First-principles data

Calculations on Pt6PbSb (space group P4/mmm, no. 123) (uniaxial [110] strain of +0.75%) with RPBE yield a V/N of 17.8 A^3/atom.

With PBE0, we obtain for SnGeBi4Te8 (space group C2/m, no. 12) a calculated Eg of 1.32 eV.

Calculations on LiCd2 (space group P6/mmm, no. 191) with PET-OMat-S (machine-learned potential) yield a lowest zone-center optical phonon frequency (negative if imaginary) of -25.67 cm⁻¹.

With LDA, we obtain for InAl2Sb3 (space group P3m1, no. 156) a V/N of 22.9 A^3/atom.

With LDA, we obtain for an ultrathin sheet of In3SbSe6 (using the Bi3SbSe6 cell parameters) a me* of 0.19 m_e.

With GGA-PBEsol, we obtain for NbTi2VSi4 (space group Pmm2) a formation energy from the elements of -0.48 eV atom⁻¹.

With GGA-PBEsol, we obtain for cubic europium(II) titanate (using the LaTiO3 cell parameters) a calculated Eg of 0.00 eV.

Calculations on HfNb2CN2 (space group P3m1, no. 156) (ε_biax = -1.5% in the (0001) plane) with SevenNet-0 (machine-learned potential) yield an E_strained − E_unstrained of 5.236 meV per atom and a mean in-plane stress (negative in compression) of -4.869 GPa.

Calculations on vanadium monotelluride (VTe) (space group Cmcm, no. 63) with LDA yield a maximum local spin moment of 1.727 μ_B.

With GGA-PBE, we obtain for CSi2 (space group C2/m, no. 12) a density of states at the Fermi level of 0.195 states/eV per atom.

Calculations on BaTiO3 (space group Amm2) with PET-OMAD-S (machine-learned potential) yield a V/N of 12.8 A^3/atom. Measurements on it find a volume of 12.87 Å³/atom (diffraction).

Calculations on Pb2BiNbO6 (space group Pmm2, no. 25) with HSE06@PBE yield a calculated smallest direct gap of 2.550 eV.

Calculations on chalcopyrite beryllium silicon nitride (space group I-42d, no. 122) (uniaxial [001] strain of +2.4%) with PET-OMat-S+D3(BJ) (machine-learned potential) yield an E_strained − E_unstrained of 4.846 meV per atom and an applied uniaxial stress (σ > 0 for tension) of 7.900 GPa.

Calculations on GaAl3N4 (space group Pm) (-1% biaxial strain in the (010) plane) with GGA-PBEsol yield a lattice constant a of 4.993 angstrom, a lattice constant b of 3.151 angstrom, a lattice parameter c of 5.364 angstrom, a mass density of 4.066 g/cm^3, a mean NN distance of 1.888 angstrom and a min. N–1NN distance of 1.871 angstrom.

With GW (G₀W₀@PBE), we obtain for rock-salt SrSe (space group Fm-3m) a calculated Eg of 3.58 eV. Experimentally, it has an optical gap of 3.73 eV (NaCl type, 300 K, absorption edge).

Calculations on CuScCr2Se6 (space group R3, no. 146) with SevenNet-0 (machine-learned potential) yield a lowest zone-center optical phonon frequency (negative if imaginary) of 40.67 cm⁻¹.